Calculated properties

According to r2SCAN+rVV10, ordered La₂Ni₃AuSi₀.₅Ge₃.₅ (No. 121) ((001) plane strained biaxially by +1%) has a cell volume per atom of 17.8 Å³/atom. According to MACE-MPA-0 (machine-learned potential), In5AlAs3Sb3 (Amm2) (remark: doubtful: this method may have relaxed the cell to another structure than the given one) has a cell volume per atom of 26.1 Å³/atom. According to PBEsol, In₂Al₅P₃Bi₄ (No. 160) has a cell volume per atom of 28.1 Å³/atom. At the HSE06+D3 level, CS₂ (carbon disulphide) (No. 60) shows a cell volume per atom of 30.3 Å³/atom. According to PET-MAD-S 1.6 (machine-learned potential), Ga4AlP2As3 (Imm2) (+2.4% biaxial strain in the (010) plane) has a cell volume per atom of 22.6 Å³/atom. According to optB86b-vdW, CaYSeS (R3m) has a cell volume per atom of 22.9 Å³/atom. At the r2SCAN level, Ba2SiO4 (P21/m) (-2.4% biaxial strain in the (100) plane) shows a cell volume per atom of 17.3 Å³/atom. Experimentally, unstrained Ba2SiO4 (Pnma) has a volume of 15.84 Å³/atom (diffraction). At the Stillinger-Weber (force field) level, ordered Hg₀.₈Zn₀.₂Se₀.₂Te₀.₈ (No. 119) ((001) plane strained biaxially by -1%) shows a cell volume per atom of 31.2 Å³/atom. According to HSE06, Hf3InP (Cmcm) (+0.8% uniaxial strain along [010]) has a cell volume per atom of 20.9 Å³/atom. At the r2SCAN level, Ta₈Co₃NiAl₁₂ (No. 166) (under an applied pressure of 10 GPa) shows a cell volume per atom of 13.9 Å³/atom. According to HSE06, Al₃B₂Sb₅ (No. 119) ((001) plane strained biaxially by -1.5%) has a cell volume per atom of 23.9 Å³/atom. At the r2SCAN+rVV10 level, PtZrSe3Te (Pm) (+0.75% uniaxial strain along [001]) shows a cell volume per atom of 24.5 Å³/atom. According to PBEsol, PdSn₃ (No. 64) ((001) plane strained biaxially by -1%) has a cell volume per atom of 22.0 Å³/atom. In the lab, unstrained PdSn3 (Cmce) shows a volume of 22.60 Å³/atom (diffraction). At the r2SCAN+rVV10 level, Ge₂Te₃ (No. 162) shows a cell volume per atom of 29.5 Å³/atom. At the PBEsol level, USn (No. 166) shows a cell volume per atom of 22.7 Å³/atom. According to SevenNet-0+D3(BJ) (machine-learned potential), C₆H₆O₄ (No. 4) (under an applied pressure of 2 GPa) has a cell volume per atom of 8.4 Å³/atom. Measurements on C6H6O4 (P21) at ambient pressure find a volume of 9.73 Å³/atom (173 K, diffraction). At the HSE06 level, Nb2AlMo (Fm-3m) shows a cell volume per atom of 16.6 Å³/atom. According to HSE06, Be₂Mg₃Se₂Te₃ (No. 160) ((0001) plane strained biaxially by +2%) has a cell volume per atom of 27.0 Å³/atom. According to MACE-MPA-0 (machine-learned potential), NaLaO₂ (sodium lanthanum oxide) (No. 141) has a cell volume per atom of 16.6 Å³/atom. At the PBEsol level, InGa₄Al₂P₇ (No. 160) shows a cell volume per atom of 20.9 Å³/atom. According to HSE06, ordered ScBiTe₀.₅Se₀.₅ (No. 99) ((100) plane strained biaxially by -1%) has a cell volume per atom of 25.6 Å³/atom. According to PBEsol, CdIn₄Sb₄Se (No. 160) has a cell volume per atom of 33.5 Å³/atom. At the PBEsol level, Ta₄Ni (No. 87) shows a cell volume per atom of 16.4 Å³/atom. According to GAM, TaMoCo6 (I4mm) has a cell volume per atom of 11.7 Å³/atom.